ErHOSe (P3m1, trigonal) by r2SCAN+rVV10 → D_calc 7.70 g/cm3
Au₃SbSe₄ (C2/m, monoclinic), NM calculation by r2SCAN+rVV10 → ΔHf -0.1 eV atom⁻¹
CuS₂Ti (Pmn2₁, orthorhombic) by r2SCAN+rVV10 → cell volume per atom 16 Å^3/atom
HgPtSr₂ (Amm2, orthorhombic) by r2SCAN+rVV10 → cell volume per atom 29 Å^3/atom
Ga2Sn2O3 (P21/m) by r2SCAN+rVV10 → cell volume per atom 16 Å^3/atom
InWO (P-3) by r2SCAN → D_calc 9.89 g/cm3, E_compound − E_competing phases 127 meV/atom, E_coh 5.33 eV atom⁻¹, density of states at the Fermi level 0.35 per eV per atom
NNb₄P₃ (P-31m, trigonal) by r2SCAN+rVV10 → magnetization M 0.0 μ_B/atom
Ni3MnFeGaO8 (R3m), (01-12) surface by r2SCAN+U (remark: may be polar) → surface energy per unit area 1.6 J/m²
NbF (C2/m) by r2SCAN+rVV10 → D_calc 6.74 g/cm3, E_compound − E_competing phases 96 meV/atom, E_coh 5.86 eV atom⁻¹, density of states at the Fermi level 0.23 per eV per atom
O₃TcTl (Pm-3m, cubic) by r2SCAN → maximum local magnetic moment 0.88 μB, magnetic polarization J 0.00 T, absolute DOS spin polarization at EF 0.00 %, energy change from FM to the most stable non-FM ordering -59 meV per magnetic atom
Cr3Ir4MoO20 (P1), double counting: following, bands: pbesol, kelvin: 600 by PBEsol+DMFT at 600 K → spectral weight on magnetic ions normalised to the total at the poorer edge of the DMFT energy gap, assigned 0 if there is no gap or a broad band sets it 0.00 %
AsNaZn (Pnma, orthorhombic) by r2SCAN → D_calc 4.70 g/cm3, E_compound − E_competing phases 6 meV/atom, E_coh 2.34 eV atom⁻¹
AlMgS₅ScZn (Pm, monoclinic) by optB86b-vdW → ΔHf -1.4 eV atom⁻¹
Al₂RuSi (Cmcm, orthorhombic) by r2SCAN → cell volume per atom 15 Å^3/atom
ZnP₄ (zinc tetraphosphide) (P2₁/c, monoclinic) by r2SCAN → ΔHf -0.1 eV atom⁻¹
IrSbSc (F-43m, cubic) by r2SCAN → magnetization M 0.0 μ_B/atom
O₄TaTi (Pmma, orthorhombic) by r2SCAN+U → D_calc 6.43 g/cm3, density of states at the Fermi level 0.261 per eV per atom
Bi₂O₆Ru (C2/c, monoclinic) by HSE06 → calculated Eg (direct) 1.86 eV
fluorite cadmium fluoride (Fm-3m, cubic) by a learned potential, harmonic, on a structure that the potential relaxed and DFT didn't → lowest Γ-point optical phonon frequency from a machine-learned potential (negative if imaginary) 226 1/cm, ω_max(Γ) (MLIP, no LO-TO splitting) 324 1/cm, lowest cell-doubling zone-boundary phonon frequency (MLIP, imaginary modes shown as negative) 86 1/cm, imaginary soft-mode frequency from an ML potential (most negative value, 0 if none) 0 1/cm, MLIP maximum phonon frequency 426 1/cm, average phonon frequency from a machine-learning interatomic potential 231 1/cm [experiment: highest zone-centre phonon 315 cm⁻¹ (300 K, Raman scattering)]
ClTe₂Tl₅ (I4/mcm, tetragonal) by r2SCAN+rVV10 → K0 26 GPa
HgP₂ (P-3m1, trigonal) by r2SCAN+rVV10 → ΔHf 0.0 eV atom⁻¹
Ru₂ScSi₂ (I4/mmm, tetragonal) by r2SCAN → ΔHf -0.8 eV atom⁻¹
MoO₇SbY (P-1, triclinic) by r2SCAN+rVV10 → D_calc 5.68 g/cm3, E_compound − E_competing phases 71 meV/atom, E_coh 5.69 eV atom⁻¹
Al₄Nb₂Y(301) surface (I4/mmm, tetragonal) by r2SCAN → WF 3.8 eV
LaAl4Si3 (P21/c) by r2SCAN → ΔHf -0.2 eV atom⁻¹
MnRu₂Se₅ (P2₁, monoclinic) by r2SCAN → D_calc 6.99 g/cm3, E_compound − E_competing phases 43 meV/atom, E_coh 4.14 eV atom⁻¹
NiScAlS4 (P21/m) by r2SCAN+rVV10 → magnetization M 0.0 μ_B/atom
SmCrO3 (Pnma) by r2SCAN → ΔHf -3.2 eV atom⁻¹
GaNiO₃ (P2₁/m, monoclinic) by r2SCAN+U → D_calc 5.47 g/cm3, E_compound − E_competing phases 37 meV/atom
ZrPd2Pt (Cmcm), (041) surface by r2SCAN → WF 4.5 eV
GaHfN (Cmcm, orthorhombic) by r2SCAN → ΔHf -1.0 eV atom⁻¹
BiNaZn (P4/nmm, tetragonal) by r2SCAN+rVV10 → D_calc 6.51 g/cm3, E_compound − E_competing phases 12 meV/atom, E_coh 2.05 eV atom⁻¹, density of states at the Fermi level 0.11 per eV per atom